Calculated properties

r2SCAN run on PdCuAsS [P4/nmm] (remark: without LO-TO splitting) finished: highest-frequency Γ mode without LO–TO splitting = 341 1/cm
rigid-ion Morse (force field) run on STO [R-3], +1.5% biaxial strain in the (10-10) plane finished: V/N = 14.0 A^3/atom [observed: unstrained SrTiO3 (Pm-3m): volume 11.91 Å³/atom (diffraction)]
r2SCAN run on BaCaNb2B8 (barium calcium niobium boride) [Immm] finished: V/N = 11.3 A^3/atom
HSE06 run on KBiTe2 (potassium bismuth telluride) [R3m], at 3 GPa finished: theoretical VBM–CBM gap = 1.62 eV
r2SCAN+D3(BJ)-ATM run on K2CdTiO4 (potassium cadmium titanium oxide) [I-4] finished: wavenumber of the lowest-lying optical phonon at the Brillouin zone centre (negative if imaginary) = 81.94 1/cm, average electronic part of the relative permittivity = 3.169, static refractive index n(0) averaged over directions = 1.780, signed birefringence (nε − nω) = -0.049
r2SCAN run on intermetallic CuAg3Zn4 [P4/mmm] (remark: doubtful) finished: lattice parameter c = 13.27 angstrom
r2SCAN run on MnFe5P [P4/mmm] (remark: doubtful: it relaxed to a cell whose proportions differ from the given one's by over 8%) finished: V/N = 12.9 A^3/atom
PBEsol run on RaGa2H6 (radium gallium hydride) [R3m] finished: wavenumber of the lowest-lying optical phonon at the Brillouin zone centre (negative if imaginary) = -231.3 1/cm, average electronic part of the relative permittivity = 3.987, static refractive index n(0) averaged over directions = 1.997, signed birefringence (nε − nω) = -0.082